Calculated properties

Formula	Space group	Case	Method	Remark	Cell volume per atom [Å³ per atom]	observed
monoclinic carbon dioxide	Cc, no. 9	-	TPSS	-	8.1	CO2 (Pa-3): volume 14.82 Å³/atom (150 K, diffraction)
ZrMoSi2C4	P3m1	-	MACE-MPA-0 (machine-learned potential)	doubtful: it relaxed to a cell whose proportions differ from the given one's by over 8%	12.4	-
monoclinic Co2Ir3NiAl6	Pm, no. 6	-	PET-OMat-S (machine-learned potential)	-	12.8	-
trigonal Rh4NiFe5	P3m1, no. 156	-	DFT-r2SCAN	-	12.8	-
monoclinic RbKOsO2F4	Cm, no. 8	at 16 gigapascals	DFT-PBEsol	-	12.1	-
rhombohedral MgCo2BiO6	R3, no. 146	at 16 gigapascals	DFT-r2SCAN	-	9.3	-
CuHg2AlSe4	Cm	+2% uniaxial strain along [001]	PET-MAD-S 1.6 (machine-learned potential)	-	25.7	-
orthorhombic Ti5TaRu6	Cmmm, no. 65	-	DFT-PBEsol	-	14.3	-
KAuF4	P4/mmm	-	DFT-PBEsol	-	19.4	KAuF4 (I4/mcm): volume 17.01 Å³/atom (diffraction)
cubic UAuCu4	F-43m, no. 216	-	DFT-r2SCAN	not the ground state; doubtful	15.0	-
orthorhombic VFe2Sn3	Cmmm, no. 65	-	DFT-PBEsol	-	18.0	-
hexagonal AuCuFe2O4	P-6m2, no. 187	+2.4% isotropic strain within the (0001) plane	DFT-PBEsol	doubtful: it relaxed to a cell whose proportions differ from the given one's by over 8%	10.6	-